PBEsol predicts that diamond-cubic Ge (Fd-3m) has an atomic volume of 23.0 Å3/atom. Experimentally, Ge (Fd-3m) has a volume of 22.64 Å³/atom (298 K, diffraction).
PET-MAD-S 1.6 (machine-learned potential) gives Zr₂TaTiSi₄ (Pm) (superlattice period 2 + 2) an atomic volume of 16.2 Å3/atom.
LDA gives ZrWSn₂Se₄S₄ (P2) (superlattice period 2 + 2) an atomic volume of 23.1 Å3/atom.
PBEsol predicts that Mn₂FePdNi₄ (P4̄m2) (superlattice period 1 + 1) has an atomic volume of 11.6 Å3/atom.
PET-OMAD-S (machine-learned potential) predicts that In2Al2As2BiSb (Pmm2) (1 + 1 superlattice) has an atomic volume of 29.1 Å3/atom.
PET-MAD-S 1.6 (machine-learned potential) predicts that AlGaNP (Pm) (superlattice period 1 + 1) has an atomic volume of 15.2 Å3/atom.
r²SCAN gives ordered Hf₀.₅Zr₀.₅V₂ (Pmma) (superlattice period 2 + 2) an atomic volume of 16.4 Å3/atom.
PBE gives In₄AlGaSb₆ (P3m1) (superlattice period 1 + 1) an atomic volume of 34.4 Å3/atom.
PBE gives wurtzite indium phosphide an atomic volume of 26.4 Å3/atom. When InP (F-43m) is measured, the volume is 25.03 Å³/atom (diffraction).
PET-MAD-S 1.6+D3(BJ) (machine-learned potential) gives HfZrS2Se2 (P3m1) (1 + 1 superlattice) an atomic volume of 23.9 Å3/atom.
PBE gives CeLaTa₂SeS (P4mm) (superlattice period 1 + 1) an atomic volume of 25.2 Å3/atom.
PBE gives K4Cl2IBr (P2/m) (1 + 1 superlattice) an atomic volume of 37.0 Å3/atom.
rigid-ion Morse (force field) predicts that cubic perovskite strontium stannate has an atomic volume of 13.5 Å3/atom. In the lab, SrSnO3 (Pnma) shows a volume of 13.13 Å³/atom (diffraction).
AM05 gives rhodium an atomic volume of 13.5 Å3/atom. In the lab, it shows a volume of 13.75 Å³/atom (diffraction).
PBEsol predicts that Mo₂NiAg (Pmm2) has an atomic volume of 14.4 Å3/atom.
PBEsol gives In₃NPAs (P3m1) an atomic volume of 23.1 Å3/atom.
PET-OMat-S (machine-learned potential) gives Ti₂Ta₂CN (Cmmm) (superlattice period 1 + 1) an atomic volume of 13.3 Å3/atom.
PBEsol predicts that HfZrCo4 (F-43m) (1 + 1 superlattice) has an atomic volume of 13.1 Å3/atom.
PBEsol gives Mn₆AgZnN₂ (P4/mmm) an atomic volume of 10.9 Å3/atom.
PBEsol predicts that NiRuSi₄ (P4/mmm) (superlattice period 1 + 1) has an atomic volume of 13.9 Å3/atom.
rigid-ion Morse (force field) gives BaSrZrSnO₆ (P4/mmm) (superlattice period 2 + 2) an atomic volume of 14.2 Å3/atom.
PBEsol gives LiCdB2 (P-3m1) (2 + 2 superlattice) an atomic volume of 12.1 Å3/atom.
PBE predicts that SnPbZrRuO₆ (R3m) (superlattice period 2 + 2) has an atomic volume of 13.8 Å3/atom.
PET-OMat-S (machine-learned potential) gives ordered InAl₀.₅Ga₀.₅NAs (Pmm2) (superlattice period 2 + 2) an atomic volume of 19.1 Å3/atom.
PBEsol gives CoPtNi₂Cu₂ (P3m1) (superlattice period 1 + 1) an atomic volume of 11.7 Å3/atom.
PET-OMat-S (machine-learned potential) predicts that HfNbSi₂C₄ (P3m1) (superlattice period 2 + 2) has an atomic volume of 12.9 Å3/atom.
MACE-MPA-0+D3(BJ) (machine-learned potential) gives ordered InAl₀.₅Ga₀.₅O₃ (P6̄m2) (superlattice period 1 + 1) an atomic volume of 11.4 Å3/atom.
RPBE gives ordered In₀.₅Ga₀.₅N (P3m1) an atomic volume of 14.3 Å3/atom.
PBEsol predicts that HfCo₂Si (P4/mmm) has an atomic volume of 12.5 Å3/atom.
PBEsol gives TaNbCN (P3m1) an atomic volume of 10.9 Å3/atom.
PBEsol predicts that perovskite Ti₃AlC has an atomic volume of 14.2 Å3/atom.
PBE gives ordered Mg₀.₅Zn₀.₅SiO₃ (Cm) (superlattice period 1 + 1) an atomic volume of 9.8 Å3/atom.